Cu2InGaTe4 in I-4, no. 82
functional: HSE
average volume per atom: 29.1 Å^3/atom

Ba2LaNbO6 in R-3, no. 148, biaxially strained by -1.6% in the (0001) plane
functional: r²SCAN
average volume per atom: 16.0 Å^3/atom
experiment: unstrained Ba2LaNbO6 (C2/m): volume 16.10 Å³/atom (diffraction)

SrZn2CdGa in I4mm, no. 107
functional: r²SCAN
average volume per atom: 21.8 Å^3/atom

ordered K1.5Li0.5O in Ibam, no. 72
functional: r2SCAN+D3(BJ)
average volume per atom: 19.1 Å^3/atom

LiVTe2 in P63/mmc, -1% biaxial strain in the (0001) plane
functional: BEEF-vdW
average volume per atom: 21.6 Å^3/atom

GeP2 in Pa-3, no. 205
functional: GGA-PBEsol
average volume per atom: 17.4 Å^3/atom

Al4NAs2Bi in I-4
functional: r2SCAN+SOC
average volume per atom: 20.6 Å^3/atom

BaRaPdO3 in C2/c, no. 15
functional: PET-MAD-S 1.6 (machine-learned potential)
average volume per atom: 18.0 Å^3/atom

CaCd4Zn2 in I4/mmm, no. 139
functional: r²SCAN
average volume per atom: 20.7 Å^3/atom

RbNa2As in Fm-3m
functional: HSE
average volume per atom: 26.6 Å^3/atom

ordered AlP0.75As0.25 in P-4m2, no. 115, biaxially strained by +1% in the (001) plane
functional: rSCAN
average volume per atom: 21.3 Å^3/atom

Li2TiF6 in P-31m, no. 162
functional: r²SCAN
average volume per atom: 10.0 Å^3/atom
experiment: Li2TiF6 (P42/mnm): volume 10.64 Å³/atom (diffraction)

Mg3NiO4 in Pm-3m, no. 221, +3% uniaxial strain parallel to [110]
functional: GGA-PBEsol
average volume per atom: 9.3 Å^3/atom

BaHfV2O8 in P-3m1, no. 164
functional: GGA-PBEsol
average volume per atom: 16.3 Å^3/atom

ZnGePAs in R3m, no. 160, at a pressure of 2 GPa
functional: OFR2
average volume per atom: 20.6 Å^3/atom

LaCuSi in P-6m2, no. 187
functional: revTPSS
average volume per atom: 20.8 Å^3/atom
experiment: LaCuSi (P63/mmc): volume 21.41 Å³/atom (diffraction)